crystal & space group & theory & remark & result & experiment \\
\hline
(11-1) V5S8 surface & C2/m & RPBE & relaxed again into space group P-1 & adsorption energy of H by RPBE 0.06 eV & - \\
SnTe & Cmcm & rev-vdW-DF2 & - & volume 32.4 Å³ per atom & SnTe (Fm-3m): volume 31.45 Å³/atom (diffraction) \\
Cu2CdGeSe2S2 & C2 & r2SCAN & - & density 5.19 g/cm³; energy above competing phases 12 meV/atom; cohesive energy 3.43 eV/atom & - \\
NaScTe2 & R-3m & HSE06 & - & theoretical least direct gap 2.15 eV; theoretical band gap with spin-orbit coupling 1.09 eV & band gap 1.2 eV (powder, optical absorption) \\